Computed values

At the r2SCAN+SOC level, Cu4AgNb in F-43m shows a calculated band gap of 0.00 eV. At the HSE06 level, NiHf6Sb2 in P-62m (on the lattice of Hf6NiGa2) shows a calculated band gap of 0.00 eV. At the HSE06 level, Al3PAsSb in C222 (-3% uniaxial strain along [010], other dimensions held) shows a calculated band gap of 1.53 eV. At the HSE06 level, Zn2Mg3Se2Te3 in R3m (+3% biaxial strain in the (10-10) plane, other dimensions held) shows a calculated band gap of 1.63 eV. According to r²SCAN, NiPdSb in F-43m has a calculated band gap of 0.00 eV. According to DD-r2SCANH+SOC, HfO2 in P42/nmc (+2% uniaxial strain along [110]) has a calculated band gap of 7.04 eV. In the lab, HfO2 (phase not stated) shows a band gap of 6.0 eV (gate dielectric). According to LAK, Cd3MgTe4 in I-42m has a calculated band gap of 1.60 eV. According to HSE06+D3(BJ), Mo2ReS5Te in Cm has a calculated band gap of 0.00 eV. At the HSE06 level, Ti2SSeTe2 in P3m1 (-3.6% biaxial strain in the (0001) plane) shows a calculated band gap of 0.00 eV. According to r²SCAN, chalcopyrite CdSnP2 in I-42d (+4.5% shear strain between [001] and [100]) has a calculated band gap of 0.64 eV. As measured, unstrained CdSnP2 (I-42d) has a band gap of 1.17 eV. According to HSE06, SrZn4Si3 in P4/mmm has a calculated band gap of 0.00 eV. At the HSE06 level, FrNa2TaO4 in I-42m shows a calculated band gap of 4.85 eV. At the GW (G₀W₀@r2SCAN) level, K4Na2Li2Te3Se in Fmm2 shows a calculated band gap of 3.91 eV. According to HSE06, NbTiZrN3 in P312 has a calculated band gap of 0.00 eV. According to HSE03, Pd5Co in P-62m has a calculated band gap of 0.00 eV. According to HSE03, Na2Se in P-3m1 has a calculated band gap of 1.89 eV. According to PBEsol, GaPd2Mg2 in Immm has a calculated band gap of 0.00 eV. At the HSE06+D3 level, TiN2O6F2 in P-3 shows a calculated band gap of 4.38 eV. At the HSE06 level, SrBaH3I in C2/m (on the lattice of BaSrH3Br) shows a calculated band gap of 2.99 eV. At the DD-RSH-CAM level, Ga2Al4P3As3 in Pmm2 shows a calculated band gap of 2.16 eV. According to DD-r2SCANH, IrTaSi in F-43m (-2.25% biaxial strain in the (001) plane, other dimensions held) has a calculated band gap of 1.16 eV. According to CAM-B3LYP, AlGa3InAs2Sb3 in Cm (at 4.5 GPa) (remark: doubtful: the k-points may have missed a band edge, or a crossing of bands) has a calculated band gap of 3.94 eV. At the r²SCAN level, Li2SiS3 in Cmc2_1 (at 4 GPa) shows a calculated band gap of 3.50 eV. At the HISS level, ZnNb2 in I4/mcm shows a calculated band gap of 0.00 eV.